Computed values

[B3LYP] SnWO5 [I4mm]: computed min. direct gap = 3.947 eV
[GLLB-SC] 3C-SiC [F-43m], +4.5% biaxial strain in the (001) plane, other dimensions held: computed min. direct gap = 5.316 eV [lab value: unstrained SiC (3C, F-43m): smallest direct gap 6.0 eV (298 K)]
[HSE06] orthorhombic W2MoSi6 [C222], ε_[100] = +1.5%, uniaxial: computed min. direct gap = 0.974 eV
[HSE06@PBE] orthorhombic tungsten dioxydifluoride [Pmc21], +1% biaxial strain parallel to (100): computed min. direct gap = 4.822 eV
[HSE06@PBE] trigonal Ge3Br2I4 [P-3m1], +1% biaxial strain parallel to (0001): computed min. direct gap = 1.961 eV
[HSE06] cubic K2TaVO6 [Fm-3m]: computed min. direct gap = 1.799 eV
[PBE0] tetragonal ordered Ti0.5Zr0.5O2 [I-4m2], fixed HfZrO4 cell: computed min. direct gap = 4.422 eV [lab value: unstrained Ti0.5Zr0.5O2 (alloy, Pbcn): band gap 3.65 eV (diffuse reflectance at room temperature)]
[PBEsol] orthorhombic SnGeSi2O8 [Cmm2], ε_[100] = +3.6%, uniaxial: computed min. direct gap = 2.203 eV
[PBEsol+D3(BJ)] rhombohedral In2GaAlO6 [R3], ε_[1-100] = -1.5%, uniaxial: computed min. direct gap = 2.153 eV
[SCAN] rhombohedral ordered Sc0.8Al0.2N [R-3m]: computed min. direct gap = 1.713 eV
[PBE] ZrP2S6 [Fdd2], -1.2% biaxial strain in the (100) plane: computed min. direct gap = 2.083 eV
[HSE06@PBE] orthorhombic CdHgPCl [Pmm2]: computed min. direct gap = 1.898 eV
[r2SCAN] tetragonal Au2PbGeSe4 [I-4]: computed min. direct gap = 0.846 eV
[PBE] tetragonal Ba2F2ClI [P4mm]: computed min. direct gap = 4.480 eV
[PBEsol] orthorhombic InGa2N3 [Cmc21]: computed min. direct gap = 0.826 eV
[HSEsol] YScTa2O8 [P2], +1.6% biaxial strain in the (001) plane: computed min. direct gap = 5.720 eV
[HSE06@PBE] high tridymite (silicon dioxide): computed min. direct gap = 7.170 eV [lab value: SiO2 (P42/mnm): optical gap 8.75 eV (single crystal, 290 K, optical absorption threshold)]
[GW (G₀W₀@PBEsol)] orthorhombic GaBO2S [Ima2]: computed min. direct gap = 3.870 eV
[r2SCAN0] orthorhombic GeTi3O8 [Cmmm]: computed min. direct gap = 4.246 eV
[HSE06@PBE] GeSi3 [P3m1]: computed min. direct gap = 1.209 eV
[HSE06] monoclinic ordered InP0.5As0.5 [C2]: computed min. direct gap = 0.667 eV
[LDA] monoclinic Ge4S2SeTe [Pm], +2% biaxial strain parallel to (001): computed min. direct gap = 0.738 eV
[HSEsol] K2CrO4 [Cmcm]: computed min. direct gap = 4.573 eV
[HSE06@PBE] CsGaS2-mC16 [C2/c], -1.2% biaxial strain parallel to (001): computed min. direct gap = 4.086 eV